With rSCAN, we obtain for O2Ti (Pnma) an average volume per atom of 17 Å³/atom. Experiment gives O2Ti (P42/mnm) a volume of 10.38 Å³/atom (diffraction).
With MACE-MPA-0 (machine-learned potential), we obtain for AlGaIn2Se6 (R3) an average volume per atom of 24 Å³/atom.
Calculations on Ag3V (Pm-3m) with MACE-MPA-0 (machine-learned potential) yield an average volume per atom of 18 Å³/atom.
Calculations on CZr (P-6m2) with PET-MAD-S 1.6 (machine-learned potential) yield an average volume per atom of 14 Å³/atom. In the lab, CZr (Fm-3m) shows a volume of 12.98 Å³/atom (298 K, diffraction).
With PET-MAD-S 1.6 (machine-learned potential), we obtain for InAl7P8 (R3m) an average volume per atom of 21 Å³/atom.
Calculations on Ir2O8TiW (Pm) with PW91 yield an average volume per atom of 11 Å³/atom.
Calculations on rhombohedral BiFeO3 (under an applied pressure of 10 GPa) with PBE yield an average volume per atom of 12 Å³/atom. Measurements on BiFeO3 (R3c) at ambient pressure find a volume of 12.47 Å³/atom (295 K, diffraction).
With MACE-MPA-0+D3(BJ) (machine-learned potential), we obtain for AlGa2LuO6 (Cm) an average volume per atom of 12 Å³/atom.
Calculations on 8H-SZn (P63mc) (+1.2% (0001) biaxial strain) with PBEsol yield an average volume per atom of 20 Å³/atom. Measurements on unstrained SZn (8-layer polytype, P63mc) find a volume of 19.71 Å³/atom (diffraction).
With PET-MAD-S 1.6 (machine-learned potential), we obtain for Cs2SnI6 (Fm-3m) an average volume per atom of 45 Å³/atom. Experimentally, it has a volume of 43.67 Å³/atom (293 K, diffraction).
Calculations on Ag2CuSn (Pmn21) with PET-OMAD-S (machine-learned potential) yield an average volume per atom of 17 Å³/atom.
Calculations on ordered ZrS1.5Se0.5 (P3m1) with LDA yield an average volume per atom of 22 Å³/atom.
With PET-OMat-S (machine-learned potential), we obtain for ordered Sc0.875In0.125N (P2/m) an average volume per atom of 12 Å³/atom.
With PBEsol, we obtain for CuZnO2 (P3m1) an average volume per atom of 11 Å³/atom.
With PBE+D3(BJ), we obtain for ordered Hf0.75Zr0.25Se2 (C2/m) (C2/m ordered phase) an average volume per atom of 24 Å³/atom.
Calculations on B3GaN3Sb (Pmm2) with PBE+D3(BJ) yield an average volume per atom of 18 Å³/atom.
With vdW-DF-cx, we obtain for O5TiW (I4mm) an average volume per atom of 17 Å³/atom.
With PET-OMat-S (machine-learned potential), we obtain for Nb (Im-3m) an average volume per atom of 18 Å³/atom. When Nb (Im-3m) is measured, the volume is 18.56 Å³/atom (diffraction).
With PBE+D3(BJ), we obtain for orthorhombic BaCl2 (Pnma) an average volume per atom of 29 Å³/atom. As measured, it has a volume of 29.24 Å³/atom (diffraction).
With PBE, we obtain for LaRhSi3 (I4mm) an average volume per atom of 18 Å³/atom.
With PBEsol, we obtain for Ag (Fm-3m) an average volume per atom of 17 Å³/atom. When it is measured, the volume is 16.87 Å³/atom (diffraction).
With PET-OMat-S (machine-learned potential), we obtain for BaLi2Se2 (I4/mmm) an average volume per atom of 23 Å³/atom.
Calculations on Zr2CAl MAX phase (P63/mmc) with r2SCAN yield an average volume per atom of 17 Å³/atom.
With MACE-MPA-0 (machine-learned potential), we obtain for AgCu2Sb (P3m1) (under uniaxial strain of +0.75% in the [11-20] direction) an average volume per atom of 18 Å³/atom.